Calculated properties

At the PBEsol level, HfVRe [Imma] ([001], [100] shear strain component = +1.5%) shows a mean distance to the nearest neighbour of 2.714 Å, a shortest distance from V to its first shell of neighbours of 2.566 Å and a longest distance from V to its first shell of neighbours of 2.593 Å.
According to MACE-MPA-0 (machine-learned potential), YLuSi2O7 [C2] has a volume of 13.1 Å³ per atom.
At the r2SCAN level, a two-dimensional crystal of CdPSe3 (remark: doubtful) shows an electron affinity of 4.09 eV.
At the MACE-MPA-0+D3(BJ) (machine-learned potential) level, CdZnS2 [P63mc] (+2% biaxial strain in the (10-10) plane) shows an energy relative to the unstrained cell of 5.695 meV/atom and a mean in-plane stress, positive in tension of 2.033 GPa.
According to PET-OMat-S (machine-learned potential), ordered NiGe0.5Si0.5 [P21/m] has a volume of 12.9 Å³ per atom.
At the PBE level, Fe2PtNi [P2/m] (+1.5% biaxial strain parallel to (001)) shows a net moment of 1.63 μB per atom.
At the r2SCAN level, Cs2PdF6 [Fm-3m] shows a volume of 20.2 Å³ per atom. In the lab, Cs2PdF6 (Fm-3m) shows a volume of 20.25 Å³/atom (diffraction).
At the PBEsol level, Hf2GeSiO8 [P-4m2] shows an energy of formation of -2.82 eV per atom.
According to r2SCAN, CsCu2I3 [Cmcm] has a volume of 36.5 Å³ per atom. When it is measured, the volume is 34.94 Å³/atom (diffraction).
At the PBEsol level, Fe3Co2 [I4/mmm] (+0.75% biaxial strain in the (001) plane) shows a lattice constant a of 2.820 Å, a lattice constant c of 13.92 Å, a density of 8.562 g/cm³, a mean distance to the nearest neighbour of 2.429 Å, a shortest distance from Co to its first shell of neighbours of 2.428 Å and a longest distance from Co to its first shell of neighbours of 2.431 Å.
At the PBEsol level, MgPb [P-6m2] (remark: doubtful) shows a mean Fermi velocity of 11.50 10⁵ m/s.
According to rev-vdW-DF2, W2Re2SSe7 [P3m1] has a volume of 20.0 Å³ per atom.
According to MACE-MPA-0 (machine-learned potential), NaZnSb [P4/nmm] has an energy of formation of -0.32 eV per atom.
According to PBEsol, cubic K2TeCl6 [Fm-3m] has a lattice constant a of 10.08 Å, a density of 2.715 g/cm³, a mean distance to the nearest neighbour of 2.762 Å, a shortest distance from Te to its first shell of neighbours of 2.533 Å and a longest distance from Te to its first shell of neighbours of 2.533 Å. In the lab, it shows a = 10.16 Å (K2PtCl6 type (J1_1)). In the lab, K2TeCl6 (phase not stated) shows a density of 2.68 g/cm³.
At the PBE level, zinc-blende GaN shows a mean electronic relative permittivity of 5.870, a long-wavelength refractive index (mean over directions) of 2.423 and a birefringence (extraordinary less ordinary index) of 0.000. In the lab, it shows an electronic permittivity of 5.3 (zincblende, 300 K) and a refractive index of 2.3 (zinc blende, infrared).
At the PET-OMat-S (machine-learned potential) level, CdMnTe2 [Pmmm] shows an energy of formation of -0.15 eV per atom.
At the PBEsol level, Ca2ZrSnO6 [R3m] shows a hole mass (harmonic mean over directions) of 1.402 m_e.
At the PET-OMat-S (machine-learned potential) level, ordered Ge0.2Si0.8 [R3m] (remark: without LO-TO splitting) shows a top optical phonon of 491 cm⁻¹.
According to PW91, ordered GeS0.5Se0.5 [Pmn21] has a mean electron mass of 0.28 electron masses.
At the PET-MAD-S 1.6+D3(BJ) (machine-learned potential) level, Al2Se2ClBr [Pmm2] shows a bulk modulus of 32 GPa.
According to PET-OMat-S (machine-learned potential), IrPtGeSi [Pm] has a volume of 15.6 Å³ per atom.
At the MACE-MPA-0 (machine-learned potential) level, NbAg7 [Im-3m] shows an energy of formation of 0.29 eV per atom.
According to PBEsol, MgZn3O4 [P3m1] (+1.2% biaxial strain in the (0001) plane) has a mean electron mass of 0.19 electron masses.
According to RPBE, wurtzite InN has an energy of formation of 0.07 eV per atom. In the lab, it shows a formation enthalpy of -4.8 kcal/mol (298 K).